First-principles data

RbCl [Pm-3m], (110) surface, 16.5 Å film by HSE06@PBE -> electron affinity 0.91 eV [experimental value: RbCl (Fm-3m): electron affinity 0.5 eV (film, photoelectric yield with synchrotron radiation)]
Cd2SeTe [R3m], (11-20) surface, 11.1 Å film by DFT-PBE -> electron affinity 4.14 eV
trigonal HfSSe [P3m1], 2D sheet, layer number N = 1 by DFT-PBE -> electron affinity 5.00 eV
trigonal ordered InP0.5Sb0.5 [P3m1], (11-20)-oriented surface, slab thickness = 4.4 Å by PBE+D3 -> electron affinity 3.56 eV